DFT results

Within vdW-DF2, CdGa4Sb4S (space group R3m) is found to have a computed E_gap of 0.00 eV.
Within MACE-MPA-0 (machine-learned potential), Cr8Co (space group I4/mmm) is found to have a VRH shear modulus G of 108.3 GPa, a Hill Young's modulus EH of 269.9 GPa, an elastic modulus C11 of 338.3 GPa, an elastic modulus C12 of 93.08 GPa, an elastic modulus C13 of 97.10 GPa and an elastic modulus C33 of 341.0 GPa.
K2TeO2F4 (space group I4/m) (on the lattice of Rb2TeO2F4) was studied in mBJ, where its average electron effective mass equals 2.86 m₀.
Within PET-MAD-S 1.6 (machine-learned potential), MoAsP (space group Pca21) (under biaxial strain of +2% in the (001) plane) is found to have a strain energy per atom of 12.39 meV per atom and an average in-plane stress (tensile positive) of 5.920 GPa.
Within r2SCAN+D3(BJ)-ATM, C4H10N2O4 (space group P212121) (-0.5% biaxial strain in the (001) plane) is found to have a computed E_gap of 5.27 eV. In the lab, unstrained C4H10N2O4 (P212121) shows an optical gap of 5.1 eV (single crystal, UV-vis absorbance and diffuse reflectance edge).
Within GGA-PBEsol, ZnPbTe2 (space group P4/mmm) is found to have a density of electronic states g(E) within roughly 0.2 eV on either side of the Fermi level of 0.301 states/eV per atom, an average Fermi velocity of 5.588 10⁵ m/s, a VRH shear modulus G of 22.13 GPa, a Hill Young's modulus EH of 57.72 GPa, an elastic modulus C11 of 77.52 GPa and an elastic modulus C12 of 52.33 GPa.
Within r²SCAN, La3SiN (space group Cmcm) (remark: doubtful: it includes the strain energy of another functional's geometry) is found to have an E_f of -0.94 eV atom⁻¹.
MgCdZnTe3 (space group P63mc) was studied in SCAN+rVV10, where its mh* (harmonic average over directions) equals 0.306 m₀.
HfTi3C2N2 (space group Pmmm) (+1% biaxial strain in the (001) plane) was studied in GGA-PBEsol, where its volume per atom equals 10.4 Å³/atom.
Within rVV10, SnZrSe2Te2 (space group C2/m) is found to have a volume per atom of 30.1 Å³/atom.
Within GGA-PBEsol, RhGa2O6 (space group Pnnm) is found to have a density of electronic states g(E) within roughly 0.4 eV on either side of the Fermi level of 0.564 states/eV per atom.
Within HSE, SrMnAs (space group P4/nmm) (pressure: 4.5 GPa) (remark: doubtful: it relaxed to a cell whose proportions differ from the given one's by over 8%) is found to have a B0 of 62 GPa.
Within DFT-LDA, Fe2Ga (space group P-3m1) is found to have an E_f of -0.14 eV atom⁻¹.
Ba3SSe2 (space group P-3m1) (under biaxial strain of -1% in the (11-20) plane) was studied in GW (G₀W₀@r2SCAN), where its computed smallest direct gap equals 3.614 eV.
NbAu4 (space group I4/mmm) was studied in r2SCAN+D3(BJ)+SOC, where its computed E_gap equals 0.00 eV.
Within GGA-PBEsol, BiInF6 (space group R-3) (remark: doubtful: it relaxed to a cell whose proportions differ from the given one's by over 8%; without LO-TO splitting) is found to have an ω_max(Γ) of 550 cm-1.